Ba2BiTaO6 (space group R-3) | GGA-PBEsol | calculated band-gap energy 2.5 eV [lab value: Ba2BiTaO6 (R-3): band gap = 3.2 eV (film, 40 nm, optical absorption)]
cubic W₃Fe₅ (space group Im-3m), on the lattice of Mo5W3 | WC | calculated band-gap energy 0.0 eV
MoReS2Se2 (space group P-6m2), -0.75% uniaxial strain along [11-20] | PBE+D3(BJ) | calculated band-gap energy 0.0 eV
hexagonal MnSe (space group P6₃/mmc), +1.2% biaxial strain in the (11-20) plane | RPBE (remark: not the ground state) | calculated band-gap energy 0.0 eV [lab value: unstrained MnSe (NaCl type, Fm-3m): band gap = 2.5 eV]
orthorhombic MgCaNH (space group Imma) | GGA-PBEsol | calculated band-gap energy 1.9 eV
trigonal Cd₆S₅Se (space group P3m1), -0.8% biaxial strain in the (10-10) plane | HSE06@PBE | calculated band-gap energy 1.7 eV
monoclinic Ga₂In₄P₃As₃ (space group Cm), -1.5% biaxial strain in the (001) plane | DFT-LDA | calculated band-gap energy 0.2 eV
rhombohedral AlYO₃ (space group R-3c) | PBE0@PBE | calculated band-gap energy 7.8 eV
stishovite (SiO₂) | HSE06@PBE | calculated band-gap energy 7.8 eV [lab value: optical gap = 8.75 eV (single crystal, 290 K, optical absorption threshold)]
trigonal GaAlIn₂As₄ (space group P3m1), at 1.5 GPa | GGA-PBE (remark: doubtful: the gap is so narrow that the bands may be crossed or inverted) | calculated band-gap energy 0.1 eV
rhombohedral Al₄Ni₃Co (space group R3), on the lattice of CoNi3Si4 | GGA-PBE | calculated band-gap energy 0.0 eV
cubic GaLiF₄ (space group P-43m) | HSE06@PBE | calculated band-gap energy 8.0 eV